Simulation summary

| compound | symmetry | functional | volume per atom [Å^3/atom] | measured |
|---|---|---|---|---|
| Li2PuSbS4 | P2/m | r²SCAN | 21 | - |
| BaSr4Ca5 | P4/mmm | r²SCAN | 50 | - |
| Na2DyHoS4 | P2/m | r²SCAN | 22 | - |
| TiV2Co | Immm | r²SCAN | 13 | - |
| Ti4Ga2CN | P-3m1 | r²SCAN | 13 | - |
| LiScIn4S8 | R3m | r²SCAN | 22 | - |
| IrV5Te12 | Cm | r2SCAN+rVV10 | 26 | - |
| SrP2 | P21/m | r²SCAN | 23 | - |
| Ba2Sr2Y2Cu6O13 | Fmm2 | r²SCAN | 14 | - |
| Rh5Ge2Si | Pbam | r²SCAN | 14 | - |
| Fe2Se | Cmcm | r2SCAN+rVV10 | 17 | - |
| CuCrW2O8 | C2/c | r2SCAN+U | 11 | - |
| Ba2YbIrO6 | Fm-3m | r²SCAN | 14 | - |
| SrRhPdGe2 | P4/nmm | r²SCAN | 19 | - |
| Li3V2(HPO4)2(PO4)2 | P1 | r2SCAN+U | 10 | - |
| NaBi3O4I2 | Amm2 | r²SCAN | 22 | - |
| Hf2Ni3CuIn2 | P3m1 | r²SCAN | 16 | - |
| YMg4Ni2 | P42/mnm | r²SCAN | 19 | - |
| Ba4GeSb4 | P42/nmc | r2SCAN+rVV10 | 39 | - |
| Sr2PdP | P21/m | r2SCAN+rVV10 | 26 | - |
| indium sesquioxide | R3m | r²SCAN | 13 | In2O3 (R-3c): volume = 12.61 Å³/atom (diffraction) |
| CePu2O6 | P-3m1 | r²SCAN | 13 | - |
| Cs3PmAc2Te6 | C2/m | r2SCAN+rVV10 | 44 | - |
| BaAu4Sn4 | C2/m | r²SCAN | 26 | - |